With r²SCAN, we obtain for chalcopyrite copper gallium selenide an average volume per atom of 22 Å^3/atom. Experimentally, it has a volume of 21.76 Å³/atom (293 K, diffraction).
Calculations on monoclinic ZrPo$_3$Cl$_6$ in #3 with HSE06+D3 yield a calculated E$_g$ of 1.6 eV.
Calculations on RbBaIrH6 in F-43m with GGA-PBEsol yield a total magnetic moment per atom of 0.0 μB/atom.
With linear response in r2SCAN, we obtain for orthorhombic Sr$_2$Rh$_5$B$_4$ in #69 an electron-phonon interaction constant λ of 0.66.
With linear response in r2SCAN, we obtain for orthorhombic niobium monohydride in #67 an electron-phonon interaction constant λ of 0.34.
With r2SCAN+rVV10, we obtain for graphite (carbon) in #194 a localized surface plasmon resonance quality factor −ε$_1$/ε$_2$ at 633 nm of 0.00 and a reflectance at 633 nm of 25 %.
Calculations on monoclinic WMo$_2$Te$_6$ in #8 with HSE06+D3 yield a calculated direct band gap of 1.36 eV, a ρ of 9.12 g cm⁻³ and a decomposition energy ΔE$_d$ (compound minus competing phases) of 9 meV/atom.
Calculations on orthorhombic InSCl in #59 with HSE06+D3 yield a calculated direct band gap of 2.72 eV and a ρ of 4.37 g cm⁻³.
Calculations on tetragonal BiOI in P4/nmm with r2SCAN+rVV10 yield a ρ of 7.94 g cm⁻³, a decomposition energy ΔE$_d$ (compound minus competing phases) of -45 meV/atom and an E$_{coh}$ of 3.38 eV per atom. Measurements on it find a density of 7.922 g/cm³.
With anisotropic Eliashberg theory in r2SCAN, we obtain for cubic Li$_2$CuAl in #216 a superconducting transition temperature from anisotropic Eliashberg theory with the r2SCAN functional of 0.2 K.
With phonons alone in PBEsol, at 300 K, we obtain for tetragonal Zr$_2$TiIn in #123 a 300 K mean free path of conduction electrons of 3.7 nm.
With HSE06+D3, we obtain for MgCdS2 in I-42d a total magnetic moment per atom of 0.0 μB/atom.
Calculations on tetragonal MgCdSn$_2$P$_4$ in #82 with HSE yield an average volume per atom of 25 Å^3/atom.
With PBEsol with the coupling to phonons, we obtain for orthorhombic BaPtIn$_2$ in #63 an electronic heat capacity coefficient γ$_{el}$ of 5.10 mJ/(mol K²).
With r2SCAN, of the electrons alone, at long wavelengths, we obtain for defect chalcopyrite HgGa2Se4 in I-4 a birefringence magnitude of 0.062 and a refractive index of 2.759.
Calculations on S-phase MgCuAl$_2$ (compare: elements) with RPBE yield a volume calculated with the RPBE functional of 17.06 Å^3/atom and an energy of formation E$_f$ at the RPBE level of -0.180 eV per atom. As measured, it has a volume of 16.55 Å³/atom (diffraction) and a formation enthalpy of -63.22 kJ/mol.